LDA gives FeIr6Al (P4/mmm, No. 123) (magnetic configuration: parallel) a mean atomic volume of 13.4 A^3/atom.
r2SCAN+D3(BJ) gives ordered Sc2Se0.25S1.25Te1.5 (Pm, No. 6) a mean atomic volume of 24.9 A^3/atom.
Stillinger-Weber (force field) predicts that wurtzite ZnSe (P63mc, No. 186) (ε_[11-20] = +3%, uniaxial) has a mean atomic volume of 23.0 A^3/atom. In the lab, unstrained ZnSe (P63mc) shows a volume of 22.39 Å³/atom (diffraction).
HSE06 predicts that ZrPt5Cu2 (I4/mmm) has a mean atomic volume of 14.9 A^3/atom.
PET-OMat-S (machine-learned potential) gives Ti5Ta (Amm2, No. 38) a mean atomic volume of 17.5 A^3/atom.
HSE06 gives epsilon-In2S3 (ε_[0001] = +1.5%, uniaxial) a mean atomic volume of 22.3 A^3/atom. Experiment gives unstrained In2S3 (R-3c) a volume of 21.83 Å³/atom (diffraction).
SevenNet-0 (machine-learned potential) gives Ge3Si2C (P3m1, No. 156) (remark: doubtful: it relaxed to a cell whose proportions differ from the given one's by over 8%) a mean atomic volume of 17.5 A^3/atom.
PBEsol gives TlSbTe2 (R-3m) (at 4.5 GPa) a mean atomic volume of 29.4 A^3/atom. In experiments on TlSbTe2 (R-3m) at ambient pressure, the volume is 32.93 Å³/atom (diffraction).
MACE-MPA-0 (machine-learned potential) gives CeCu2BiO2Se2 (P4mm) a mean atomic volume of 17.8 A^3/atom.
r²SCAN gives A15 V3Pd (Pm-3n, No. 223) a mean atomic volume of 13.7 A^3/atom. When it is measured, the volume is 14.07 Å³/atom (diffraction).
LDA predicts that HgSe (P63/mmc, No. 194) (remark: doubtful: it relaxed to a cell whose proportions differ from the given one's by over 8%) has a mean atomic volume of 26.8 A^3/atom. Measurements on HgSe (F-43m) find a volume of 27.98 Å³/atom (diffraction).
PET-OMAD-S (machine-learned potential) predicts that CaAg2SnS4 (I-42m, No. 121) has a mean atomic volume of 24.6 A^3/atom.